| crystal | space group | system | theory | remark | result | measured |
|---|---|---|---|---|---|---|
| silver subfluoride | P-3m1, trigonal | nitrogen substituting for fluorine, 1 out of 9 | LDA | - | unit cell dimension a 2.924 Å; lattice parameter c 5.532 Å; average distance from the dopant site to its 6 nearest neighbors 2.265 Å; volumetric strain based on volume per atom -0.298 % | - |
| AlGa4InSb6 | P3m1, trigonal | - | GGA-PBE | - | unit cell dimension a 4.439 Å; lattice parameter c 21.80 Å | - |
| kesterite CZTS | - | - | GGA-PBE | - | unit cell dimension a 5.475 Å; lattice parameter c 10.94 Å | a = 5.434, c = 10.838 Å (single crystal, off-stoichiometric, Cu/(Zn+Sn)=0.99, Zn/Sn=0.90) |
| Ga4P3As | Cm | Si substituting for P (site 1 of 3), 16.7% Si | GGA-PBE | - | unit cell dimension a 13.21 Å; cell length b 3.945 Å; lattice parameter c 6.784 Å; average distance from the dopant site to its 4 nearest neighbors 2.405 Å; volumetric strain based on volume per atom 1.058 % | - |
| CaRuO3 | Pnma | - | r²SCAN | - | unit cell dimension a 5.539 Å; cell length b 7.662 Å; lattice parameter c 5.341 Å; ρ 5.542 g/cm^3; mean NN distance 2.051 Å; shortest interatomic distance 1.986 Å | a = 5.531, b = 7.646, c = 5.341 Å (diffraction, on the paper's own axes) |
| ordered CuCl0.75Br0.25 | P3m1, trigonal | - | GGA-PBEsol | - | unit cell dimension a 3.788 Å; lattice parameter c 12.57 Å | - |
| ordered Sc0.75Al0.25N | C2/m, monoclinic | - | GGA-PBE | - | unit cell dimension a 10.33 Å; cell length b 3.120 Å; lattice parameter c 5.427 Å | - |
| Hf2Zr2SiN3 | C2/m | - | GGA-PBE | doubtful: the cells may differ in a second way, such as a distortion that only some of them made, so their differences needn't come from the stated change | unit cell dimension a 5.585 Å; cell length b 3.221 Å; lattice parameter c 12.27 Å; ρ 9.254 g/cm^3; mean NN distance 2.321 Å; average distance d_avg from Si to the 6 nearest atoms 2.866 Å | - |
| stannite-type copper zinc germanium selenide | - | lead substituting for copper, doped with 12.5% lead | r²SCAN | - | unit cell dimension a 5.668 Å; lattice parameter c 11.45 Å; average distance from the dopant site to its 4 nearest neighbors 2.853 Å; volumetric strain based on volume per atom 5.521 % | - |
| Cs2AgYBr6 | Fm-3m | - | GGA-PBEsol | - | unit cell dimension a 11.09 Å | - |
| HfZrNbS6 | Cm | P substituting for S (next to 1 Nb and 2 Zr), 16.7% P | PBE+D3(BJ) | - | unit cell dimension a 12.82 Å; cell length b 3.519 Å; lattice parameter c 8.311 Å; average distance from the dopant site to its 3 nearest neighbors 2.522 Å; volumetric strain based on volume per atom -0.395 % | - |
| Rh2MgO4 | I4_1/amd, tetragonal | chromium substituting for rhodium, 1 out of 8 | r²SCAN | - | unit cell dimension a 6.027 Å; lattice parameter c 8.523 Å; average distance from the dopant site to its 6 nearest neighbors 2.009 Å; volumetric strain based on volume per atom -0.995 % | - |